DFT results

Task: estimate the PBEsol+SOC result for Mn2GeSn (P4/mmm) (on the lattice of Mn2GeAl).
Answer: net magnetization 0.36 μB per atom

Task: estimate the r2SCAN+rVV10 result for NbV₄Co intermetallic (F4̄3m).
Answer: net magnetization 0.43 μB per atom

Task: estimate the GGA-PBEsol result for FePtNi4 (C2/m).
Answer: net magnetization 0.94 μB per atom

Q: What does r2SCAN+rVV10 give for NbMn₂Te₆ (niobium manganese telluride) (C2/m) (biaxially strained by +1.6% in the (010) plane)?
A: The net magnetization is 0.55 μB per atom.

Task: estimate the vdW-DF2 result for PdRu₆Sn₄ intermetallic (P3m1) (under 9 GPa pressure).
Answer: net magnetization 0.20 μB per atom

Task: estimate the r2SCAN-L result for Ba₃Ta₂CrO₉ (barium tantalum chromium oxide) (P3̄m1).
Answer: net magnetization 0.13 μB per atom

Q: What does v2-sregTM give for HgVS2 (Pmc21) (spins alternating (100) planes)?
A: The net magnetization is 0.00 μB per atom.

Task: estimate the r²SCAN result for B20 MnGe (under uniaxial strain of -1.5% in the [001] direction).
Answer: net magnetization 1.10 μB per atom
As measured, unstrained MnGe (cubic B20 (FeSi type), P213) has a saturation moment per atom of 1 μB (ceramic, high-field magnetisation).

Task: estimate the r²SCAN result for Mn₃S₂Te (P6₃mc).
Answer: net magnetization 2.50 μB per atom

Task: estimate the PBE+U result for Na2Ni5Ge4O14 (P-1).
Answer: net magnetization 0.08 μB per atom

Q: What does GGA-PBEsol give for Rh3NiGa2 (P-3m1) (-1% uniaxial strain along [1-100])?
A: The net magnetization is 0.15 μB per atom.

Task: estimate the rev-vdW-DF2 result for V4O9 (Pnma).
Answer: net magnetization 0.15 μB per atom

Task: estimate the GGA-PBEsol result for CuCrO₂ (copper chromium oxide) (P6₃/mmc) (biaxially strained by +0.75% in the (0001) plane).
Answer: net magnetization 0.75 μB per atom

Task: estimate the DFT-LDA result for FeCo₂S₄ (iron cobalt sulfide) (C2/m).
Answer: net magnetization 0.14 μB per atom

Q: What does MS-PBEl give for Co4AuGa5 (P4/mmm)?
A: The net magnetization is 0.20 μB per atom.

Task: estimate the revTPSS result for Nb₄V₄Ru₄Al₃Ga (P4̄3m).
Answer: net magnetization 0.73 μB per atom

Task: estimate the r²SCAN result for Co₂PdSiO₄ (Fmm2) (biaxially strained by -3% in the (001) plane).
Answer: net magnetization 0.75 μB per atom

Task: estimate the r²SCAN result for TaVSi₆C₈ (Pm) (under uniaxial strain of -3% in the [100] direction).
Answer: net magnetization 0.07 μB per atom

Q: What does GGA-PBEsol give for V₂InO₆ (vanadium indium oxide) (C2/m)?
A: The net magnetization is 0.11 μB per atom.

Q: What does r2SCAN-L give for PrNiSi (praseodymium nickel silicide) (P4/nmm) (remark: 4f moments left out)?
A: The net magnetization is 0.09 μB per atom.

Q: What does DFT-LDA give for Ba₂MnB₂O₆ (R3̄m) (remark: not the ground state)?
A: The net magnetization is 0.45 μB per atom.

Task: estimate the mBEEF result for Fe₂Pd₃Ni₃ intermetallic (Pmmm) (biaxially strained by -2% in the (001) plane).
Answer: net magnetization 1.25 μB per atom

Task: estimate the r²SCAN result for CoPt₂Ni₉ intermetallic (P3̄m1) (+1% biaxial strain parallel to (0001), zero out-of-plane strain).
Answer: net magnetization 0.82 μB per atom

Q: What does HSE give for NpBr₃ (neptunium bromide) (P6₃/m) (biaxially strained by +2.4% in the (0001) plane)?
A: The net magnetization is 1.00 μB per atom.

Task: estimate the GGA-PBEsol result for PuRu intermetallic (Pm3̄m) (remark: doubtful).
Answer: net magnetization 2.15 μB per atom

Q: What does PBEsol+SOC give for Mn₅Pb₂Al intermetallic (I4/mmm)?
A: The net magnetization is 1.65 μB per atom.

Q: What does HSE12s give for U₃O₈ (uranium oxide) (Cmmm) (input structure: Cmmm, No. 65)?
A: The net magnetization is 0.18 μB per atom.

Task: estimate the HSE result for InRuO₃ (indium ruthenium oxide) (Pnma).
Answer: net magnetization 0.20 μB per atom

Task: estimate the HISS result for FePd₃Ni₄ intermetallic (I4/mmm).
Answer: net magnetization 0.95 μB per atom

Q: What does TM give for Sr₃RuO₆ (strontium ruthenium oxide) (C2/m) (under uniaxial strain of -1.5% in the [100] direction)?
A: The net magnetization is 0.20 μB per atom.

Task: estimate the mBEEF result for Pr₂Ti₂O₅S₂ (I4/mmm).
Answer: net magnetization 0.36 μB per atom

Q: What does GGA-PBEsol give for Y2FeC (Immm) (+1% biaxial strain in the (001) plane, other dimensions held)?
A: The net magnetization is 0.20 μB per atom.